## CsVO3 (Pbcm, orthorhombic)
AM05 results
remark: it relaxed far from the starting structure
length of lattice vector a: 5.969 Å
lattice parameter b: 13.361 Å
unit-cell parameter c: 5.698 Å
measured: a = 5.393, b = 12.249, c = 5.786 Å (diffraction, on the paper's own axes)

## double perovskite Cs2NaFeCl6 (Fm-3m, cubic)
PBE0 results
remark: the highest of several
zone-center LO phonon frequency: 293 1/cm